First-principles data

compound & space group & case & functional & result & experimental value \\
\hline
In2AuSrGe & I4mm & - & r2SCAN+SOC & DOS near EF (about ±0.2 eV) 0.235 states/eV per atom & - \\
Hf2N2S & P-3m1 & at 4 gigapascals & OFR2 & computed bandgap 0.94 eV & - \\
AlGa3N4 & I-42m & ε_biax = +2.4% in the (001) plane & HSE06 & computed lowest direct bandgap 3.358 eV & AlGa3N4 (alloy, P63mc): band gap 3.95 eV (film, 106 nm, 300 K, spectroscopic ellipsometry) \\
TiZr3Ga2 & Fmm2 & on the lattice of HfZr3Ga2 & PBEsol & EPC constant λ 0.522; electronic mean free path at T = 300 K 2.702 nm & - \\